Computed values

| Crystal | Space group | Case | Method | Theoretical direct gap E$_{g}$,dir [eV] | experiment |
|---|---|---|---|---|---|
| BaZrS$_{3}$ | Cmmm | - | TASK | 1.418 | BaZrS3 (Pnma): band gap = 1.78 eV (powder, diffuse reflectance) |
| Sr4GeS5 | I4 | at 2 GPa | HSE12s | 3.377 | - |